tungsten titanium sulfide WTi2S6 in P-6m2, no. 187; rev-vdW-DF2; volume 19.0 A^3/atom
C2N2Te2 in P2_12_12_1, no. 19, external pressure of 1 GPa; PET-OMAD-S+D3(BJ) (machine-learned potential); volume 20.2 A^3/atom
calcium zinc oxide Ca3ZnO in Pm-3m, no. 221, -1% biaxial strain parallel to (110); AM05; volume 21.4 A^3/atom
SnO2 in Fd-3m, -2.4% uniaxial strain along [110]; PBEsol; volume 14.8 A^3/atom; vs expt.: unstrained SnO2 (P42/mnm): volume = 11.97 Å³/atom (diffraction)